r2SCAN meta-GGA run on Sr3Tm2Si5 (space group P21/m, monoclinic) finished: atomic volume = 24.4 Å^3/atom
r²SCAN+rVV10 run on AlCrGeSe5 (space group P-1) finished: atomic volume = 25.5 Å^3/atom
r2SCAN meta-GGA run on InGe3N3 (space group P-3, trigonal) finished: atomic volume = 15.9 Å^3/atom
r²SCAN+U run on ZnGaMoO4 (space group R3m) finished: atomic volume = 11.4 Å^3/atom
r²SCAN+rVV10 run on HoY3Cu4Ge4 (space group P63mc) finished: atomic volume = 18.7 Å^3/atom
r2SCAN meta-GGA run on Mg2AlNbO6 (space group Pna21, orthorhombic) finished: atomic volume = 10.7 Å^3/atom
r2SCAN meta-GGA run on CsSc3In3(NO2)F20 (space group P-1) finished: atomic volume = 15.7 Å^3/atom
r2SCAN meta-GGA run on SmAgUO5 (space group P4/nmm, tetragonal) finished: atomic volume = 13.5 Å^3/atom
r2SCAN meta-GGA run on LuCoC (space group P4/nmm, tetragonal) finished: atomic volume = 13.8 Å^3/atom
r2SCAN meta-GGA run on MgZn2O3 (space group P21, monoclinic) finished: atomic volume = 11.8 Å^3/atom
r2SCAN meta-GGA run on magnesium orthogermanate (space group Imma, orthorhombic), spin polarization neglected finished: atomic volume = 10.2 Å^3/atom [measured: Mg2GeO4 (Fd-3m): volume = 10.01 Å³/atom (diffraction)]
r2SCAN meta-GGA run on BaTe2O7 (space group Imma, orthorhombic) finished: atomic volume = 14.5 Å^3/atom
r²SCAN+rVV10 run on Ge5Te3 (space group R-3m, rhombohedral) finished: atomic volume = 23.8 Å^3/atom
r²SCAN+rVV10 run on Zn3NiS5 (space group Cmc21, orthorhombic) finished: atomic volume = 18.1 Å^3/atom
r2SCAN meta-GGA run on MgCdSi (space group Pm) finished: atomic volume = 20.9 Å^3/atom
r²SCAN+rVV10 run on InBi (space group P42/mnm) finished: atomic volume = 40.0 Å^3/atom [measured: InBi (P4/nmm): volume = 29.88 Å³/atom (diffraction)]
r²SCAN+rVV10 run on SnIrO4 (space group P2/m, monoclinic) finished: atomic volume = 11.3 Å^3/atom
r2SCAN meta-GGA run on V4ZnSi3 (space group R3, rhombohedral) finished: atomic volume = 13.4 Å^3/atom
r2SCAN meta-GGA run on YGaMoO6 (space group P212121, orthorhombic) finished: atomic volume = 11.5 Å^3/atom
r2SCAN meta-GGA run on V4Fe3Si (space group Fmm2, orthorhombic) finished: atomic volume = 12.4 Å^3/atom
r²SCAN+U+rVV10 run on BiCoMn2O6 (space group Pmc21, orthorhombic) finished: atomic volume = 11.0 Å^3/atom
r²SCAN+U run on TiV2O6 (space group C2/m, monoclinic) finished: atomic volume = 10.6 Å^3/atom
r²SCAN+rVV10 run on BiGaO3 (space group Pcca, orthorhombic) finished: atomic volume = 13.7 Å^3/atom
r2SCAN meta-GGA run on Sc3Ge (space group Cmcm, orthorhombic) finished: atomic volume = 22.2 Å^3/atom
r²SCAN+rVV10 run on Ag2TaNbTe5 (space group P-1, triclinic) finished: atomic volume = 26.3 Å^3/atom
r²SCAN+rVV10 run on CoIr2S5 (space group C2/c, monoclinic) finished: atomic volume = 16.0 Å^3/atom
r2SCAN meta-GGA run on BaY2Mg2C3 (space group P-1, triclinic) finished: atomic volume = 23.5 Å^3/atom
r²SCAN+rVV10 run on Bi2IrSe5 (space group P-3m1, trigonal) finished: atomic volume = 25.6 Å^3/atom
r2SCAN meta-GGA run on Y2CrMnC4 (space group Pmm2, orthorhombic) finished: atomic volume = 12.8 Å^3/atom
r²SCAN+rVV10 run on epsilon-InSe (space group P-6m2) finished: atomic volume = 29.4 Å^3/atom
r²SCAN+rVV10 run on CdI2-type silicon disulfide finished: atomic volume = 18.3 Å^3/atom [measured: SiS2 (I-42d): volume = 21.34 Å³/atom (diffraction)]
r2SCAN meta-GGA run on CaY2HfSe6 (space group Cmcm, orthorhombic) finished: atomic volume = 29.2 Å^3/atom